* Sn2GeSi3N8 [No. 6], -1% equibiaxial strain in (001): PBE0@PBE calculated energy gap 3.98 eV
* Fe6SnAs [No. 187], -3% (0001) biaxial strain, out-of-plane dimension fixed: PBE calculated energy gap 0.00 eV
* inverse perovskite Ti3InC: LDA calculated energy gap 0.00 eV
* TiTaCo6 [No. 123], +3.38% [110]/[001] shear strain: PBEsol calculated energy gap 0.00 eV
* rock-salt lanthanum monoselenide [No. 225]: PW91+SOC calculated energy gap 0.00 eV [expt.: band gap = 0 eV (NaCl type, a metal, no gap)]
* WVS2Se2 [No. 156]: SCAN calculated energy gap 0.00 eV
* SnPb3S4 [No. 221], lattice parameters set to SnPb3Se4 values: LDA calculated energy gap 0.00 eV
* ScBi2FeO6 [No. 146], +2.25% equibiaxial strain in (0001): LAK (remark: not the ground state) calculated energy gap 2.18 eV
* In2BAlN4 [No. 82], -1% equibiaxial strain in (001): PBE+D4 calculated energy gap 1.49 eV
* Al3P2As [No. 156], +1.12% [11-20]/[1-100] shear strain: TASK calculated energy gap 2.16 eV
* HfSnO4 [I41/a], at 4 GPa: HSE06@PBE calculated energy gap 5.00 eV
* wurtzite indium phosphide [No. 186], +1.2% uniaxial strain parallel to [0001]: RPBE calculated energy gap 0.76 eV [expt.: InP (P63mc): band gap = 1.42 eV (nanostructure, 300 K, photoluminescence)]
* cassiterite (tin dioxide): LDA calculated energy gap 0.73 eV [expt.: band gap = 3.7 eV (n-type)]
* Sc2BiAlO6 [R3], on the lattice of Sc2InAlO6: HSE06 calculated energy gap 4.00 eV
* InAlP2 [P3m1]: HSE06@PBE calculated energy gap 2.17 eV [expt.: Al0.5In0.5P (alloy, F-43m): smallest direct gap = 2.69 eV (film, 5 K)]
* Rb4SnS4 [No. 215]: LDA calculated energy gap 1.92 eV
* InAl2BP4 [No. 156]: PBEsol (remark: doubtful: the gap is so narrow that the bands may be crossed or inverted) calculated energy gap 0.07 eV
* In2As3Al3N8 [No. 6]: PBEsol calculated energy gap 0.68 eV
* cupric oxide (CuO) [No. 131], under an applied pressure of 6 GPa: RPBE calculated energy gap 0.00 eV
* PtNi3Al4 [No. 123], +0.8% equibiaxial strain in (001): PBEsol calculated energy gap 0.00 eV
* SrGa2TiO6 [No. 123]: HSE06 calculated energy gap 1.19 eV
* Zr2TaCo2Si3 [Cmc21], -0.8% biaxial strain in the (001) plane: PBE calculated energy gap 0.00 eV
* WMoTe4, sheet: PBEsol calculated energy gap 1.17 eV
* Bi3SbSe6, free-standing 2D crystal: HSE06 calculated energy gap 1.25 eV
* SrSnTi2O6 [No. 38]: revPBE calculated energy gap 2.12 eV
* LaBiAl2O6 [P42/mcm]: r2SCAN0 calculated energy gap 5.33 eV
* Cd2Zn3Se2Te3 [No. 8]: B3LYP calculated energy gap 1.86 eV
* Pb2SnHf3O9 [P4/mmm]: LAK calculated energy gap 2.75 eV
* In2PAs [Cm], +2% uniaxial strain along [100], other dimensions held: LDA calculated energy gap 0.00 eV
* Na2Be2O3 [No. 14], +1.12% [001]/[010] shear strain: HSE06@PBE calculated energy gap 6.18 eV
* SrFe2P4O14 [No. 2], NM calculation: SCAN calculated energy gap 0.00 eV
* PbSi5C5Sn [No. 143]: HSE06@PBE calculated energy gap 1.85 eV